First-principles data

[r2SCAN+rVV10] Li₃AuSe₂ [R3̄c]: static ε_r = 11.0
[r2SCAN] benitoite-type BaTiGe₃O₉: electronic part of the relative permittivity (ε_el) = 3.42, minimum optical phonon frequency at q = 0 = 57 cm-1, highest Γ-point phonon frequency including LO–TO splitting = 934 cm-1, mean polar phonon frequency = 121 cm-1
[r2SCAN+rVV10] Li₄CuAlSi₂ [P4̄m2]: crystallographic density D_x = 2.74 g/cm³, E_coh = 3.27 eV atom⁻¹, DOS(E_F) = 0.008 per eV per atom
[r2SCAN] CsTiO(BO₃) [P3]: net spin moment = 0.00 Bohr magnetons per atom
[r2SCAN+rVV10] BiSbO₂I₂ [Cm]: net spin moment = 0.00 Bohr magnetons per atom
[r2SCAN+rVV10] CsAu [P6̄2m]: mean atomic volume = 39.9 Å³ per atom; vs expt.: CsAu (Pm-3m): volume = 38.71 Å³/atom (diffraction)
[r2SCAN] cubic perovskite CaCoH₃: net spin moment = 0.00 Bohr magnetons per atom
[r2SCAN+rVV10] K₂S₂ [P6̄2m]: minimum optical phonon frequency at q = 0 = 83 cm-1, highest Γ-point phonon frequency including LO–TO splitting = 483 cm-1
[HSE06] Ca₄Cu₃In₂P₅ [P6̄m2]: mean atomic volume = 20.8 Å³ per atom
[r2SCAN] Th₂PON [Amm2]: net spin moment = 0.00 Bohr magnetons per atom
[r2SCAN] KZn₄AsP₂ [R3̄m]: theoretical min. direct gap = 0.98 eV
[r2SCAN] Na₃Sc(BO₃)₂ [P2₁/c]: theoretical VBM–CBM gap = 4.26 eV
[r2SCAN+D4] NbSe₂Br₂ [C2/m]: net spin moment = 0.00 Bohr magnetons per atom
[r2SCAN] Sc₂AsSe [P6₃/mmc]: crystallographic density D_x = 4.91 g/cm³, ΔE vs. competing phases = -12 meV atom⁻¹, E_coh = 5.13 eV atom⁻¹, DOS(E_F) = 0.53 per eV per atom
[Boltzmann equation in r2SCAN] Ac₂GaRhO₆ [R3̄], temperature: 300: directionally averaged lattice contribution to the thermal conductivity at 300 K (DFT, r2SCAN) = 2.23 W/mK
[r2SCAN+D4] hexagonal GeSe: mean atomic volume = 23.9 Å³ per atom; vs expt.: GeSe (Pnma): volume = 22.57 Å³/atom (diffraction)